First-principles data

* Ge2SiC (P3m1, no. 156), 1 GPa: GFN1-xTB (tight binding) calculated band-gap energy 0.00 eV
* CaMgAsI (Pmm2, no. 25): WC conduction-band effective mass 0.21 m_0
* Y2In3BN6 (Cm): GGA-PBEsol calculated lowest direct bandgap 0.769 eV
* zinc-blende GaN (F-43m, no. 216), (110) biaxial strain, ε = +2.4%: GGA-PBEsol wavenumber of the lowest-lying optical phonon at the Brillouin zone centre (negative if imaginary) 489.5 cm⁻¹
* Y2In2AlN5 (Imm2, no. 44), 9 GPa: GGA-PBE a 3.254 Å, b-axis lattice constant 4.706 Å, lattice constant c 16.10 Å, mass density 6.794 g/cm^3, mean nearest-neighbour distance 2.239 Å, min. In–1NN distance 2.228 Å
* ScAgSTe (Pmm2): r2SCANh calculated lowest direct bandgap 0.932 eV
* rock-salt PbTe: r²SCAN average volume per atom 34.7 Å³/atom [observed: volume = 33.60 Å³/atom (diffraction)]
* SrPbSn2O6 (Amm2, no. 38): MACE-MPA-0 (machine-learned potential) (remark: without LO-TO splitting) top zone-centre optical mode 682 cm⁻¹
* ordered Sn0.125Ge0.125Si0.75 (Cm, no. 8), (010) biaxial strain, ε = +1.6%: GGA-PBE elastic strain energy 5.956 meV per atom, avg. in-plane stress (+ = tension) 2.635 GPa
* LaCo6Ni6B6 (R-3m, no. 166): GGA-PBE enthalpy of formation -0.38 eV atom⁻¹
* Na2O (Pn-3m, no. 224): LDA (remark: doubtful) directionally averaged hole effective mass (harmonic mean) 0.790 m_0
* Si3CO8 (C2/m): optB86b-vdW (remark: doubtful: it includes the strain energy of another functional's geometry) enthalpy of formation -1.96 eV atom⁻¹
* ZrGeO4 (P-421m, no. 113): HSE calculated band-gap energy 4.04 eV
* InBP2 (P3m1): PET-OMAD-S (machine-learned potential) enthalpy of formation 0.13 eV atom⁻¹
* ordered WS1.25Se0.75 (Cm, no. 8), Cm ordered phase, 45% dissimilar pairs: PBE+D3(BJ) calculated lowest direct bandgap 1.329 eV
* HTlO2 (Pa-3): GGA-PBE calculated band-gap energy 0.00 eV